Calculated properties

Crystal & Space group & Case & Theory & Remark & Result & observed \\
\hline
monoclinic SnGe2SiO8 & No. 12 & under biaxial strain of +0.5% in the (001) plane & DFT (PBEsol) & - & theoretical Eg 1.75 eV & - \\
monoclinic Mo4S3Te5 & No. 6 & under biaxial strain of +3% in the (001) plane, other dimensions fixed & DFT-LDA & - & theoretical Eg 0.29 eV & - \\
TaIrO4 & P21/c & - & DFT (PBEsol) & - & average volume per atom 11.3 Å³ per atom & - \\
NbWS3Se & P3m1 & +2.4% biaxial strain in the (0001) plane & PBE+D3(BJ) & - & average volume per atom 19.3 Å³ per atom & - \\
monoclinic PtCoSi2 & No. 6 & - & AM05 & - & theoretical Eg 0.00 eV & - \\
orthorhombic SnGeSi2O8 & No. 35 & under biaxial strain of -1% in the (001) plane & r2SCAN meta-GGA & - & d_max from O to its first coordination shell 2.207 Å; relative change in the (001) interplanar spacing 0.597 % & - \\
SnGeSeTe & - & freestanding sheet, ε = +3% along the shortest lattice translation, zero transverse strain & rev-vdW-DF2 & - & theoretical minimum direct band gap 0.831 eV & - \\
ZrSiC2 & P3m1 & - & DFT (PBEsol) & - & mass per unit volume 4.516 g/cm³; mean nearest-neighbour (NN) spacing 1.970 Å; unit-cell parameter a 3.326 Å; length of lattice vector c 16.51 Å; average nearest-neighbor distance at the 4-coordinate Zr site 2.134 Å & - \\
monoclinic GeSi3O8 & No. 5 & under biaxial strain of +1% in the (001) plane & RPBE & - & hole conductivity effective mass (directional harmonic mean) 2.463 m0 & - \\
HfTi5Si6 & Pmmm & - & r2SCAN meta-GGA & - & density of electronic states g(E) within roughly 0.4 eV on either side of the Fermi level 0.538 states/eV per atom & - \\
ReMoSe4 & - & freestanding sheet, -0.8% in-plane uniaxial strain perpendicular to the shortest lattice vector & DFT (PBE) & - & workfunction 4.30 eV & - \\
tetragonal TaHfC2 & No. 123 & - & rev-vdW-DF2 & - & lowest Γ-point phonon frequency excluding acoustic modes (imaginary reported as negative) 159.2 cm-1 & - \\
Ag2Se & I4/mmm & on the lattice of Ag2Te & PBE+D3 & - & theoretical Eg 0.00 eV & unstrained Ag2Se (P212121): band gap = 0.2 eV (polycrystal) \\
trigonal Zn5CdO6 & No. 156 & external pressure of 8 GPa & HSE06@PBE & - & theoretical Eg 1.75 eV & - \\
zeta-Fe2N-type ditungsten carbide & - & - & WC & - & density of electronic states g(E) within roughly 0.4 eV on either side of the Fermi level 0.472 states/eV per atom & - \\
L10-ordered GaMn & - & under biaxial strain of +1.5% in the (001) plane & DFT-LDA & - & density of electronic states g(E) within roughly 0.2 eV on either side of the Fermi level 0.485 states/eV per atom; average Fermi velocity 4.958 10⁵ m/s; spin polarization near EF -29.63 %; largest local magnetic moment (spin contribution) 2.657 Bohr magnetons & - \\
monoclinic HfZrO4 (HZO) & No. 4 & - & PBE0@PBE & - & theoretical minimum direct band gap 6.485 eV & - \\
CdZnSe2 & R3m & +4.5% biaxial strain in the (0001) plane & HSE06@PBE & - & theoretical minimum direct band gap 1.334 eV & unstrained CdZnSe2 (alloy, F-43m): band gap = 2.1 eV (experimental value quoted from Adachi's 2009 compilation) \\
tetragonal Ta3Nb & No. 123 & - & SevenNet-0 (machine-learned potential) & - & lowest Γ-point phonon frequency excluding acoustic modes (imaginary reported as negative) 62.09 cm-1 & - \\
trigonal In4Te2SeS & No. 156 & - & MACE-MPA-0+D3(BJ) (machine-learned potential) & - & ΔEf -0.38 eV per atom & - \\
rhombohedral NiCo4Fe5 & No. 166 & - & MACE-MPA-0 (machine-learned potential) & - & bulk modulus B 199 GPa & - \\
trigonal Mo2SSe2Te & No. 156 & - & MS2 & - & theoretical Eg 0.44 eV & - \\
Hf2NbTi2C5 & R3m & +1.5% biaxial strain in the (0001) plane, other dimensions held & DFT (PBE) & - & mean nearest-neighbour (NN) spacing 2.253 Å; min. C–1NN distance 2.229 Å; d_max from C to its first coordination shell 2.328 Å & - \\
Ba2Hf2O5S & I4/mmm & - & DFT (PBE) & - & hole conductivity effective mass (directional harmonic mean) 0.506 m0 & - \\
monoclinic Cd6S3Se2Te & No. 8 & uniaxial strain ∥ [001]: -0.5% & PET-OMat-S (machine-learned potential) & - & average volume per atom 28.9 Å³ per atom & - \\
NiAgPt2 & P4/mmm & - & MACE-MPA-0 (machine-learned potential) & without LO-TO splitting & maximum zone-center phonon frequency (no LO-TO splitting) 198 cm-1 & - \\
hexagonal In2SeS & No. 187 & under biaxial strain of +0.8% in the (0001) plane & PBE+D3(BJ) & - & electron band mass 0.09 m0 & - \\
Ni2Lu Laves phase & No. 227 & uniaxial strain ∥ [001]: -0.8% & DFT (PBE) & - & density of electronic states g(E) within roughly 0.2 eV on either side of the Fermi level 0.678 states/eV per atom; strain energy per atom 0.398 meV per atom; uniaxial normal stress (compression negative) -0.897 GPa & - \\
orthorhombic ReMo3S8 & No. 25 & uniaxial strain ∥ [100]: +1% & PBE+D3(BJ) & - & density of electronic states g(E) within roughly 0.4 eV on either side of the Fermi level 0.251 states/eV per atom; strain energy per atom 0.835 meV per atom; uniaxial normal stress (compression negative) 1.675 GPa & - \\
monoclinic ZrTaSe4 & No. 10 & using the TaPtSe4 cell parameters & AM05 & - & density of electronic states g(E) within roughly 0.2 eV on either side of the Fermi level 0.400 states/eV per atom & - \\
tetragonal SbNbO4 & No. 123 & - & DFT (PBE) & doubtful & density of electronic states g(E) within roughly 0.2 eV on either side of the Fermi level 0.309 states/eV per atom & - \\
rutile-type silica & - & - & DFT-LDA & doubtful: it includes the strain energy of another functional's geometry & energy per atom referenced to the P1 structure -72.15 meV per atom & - \\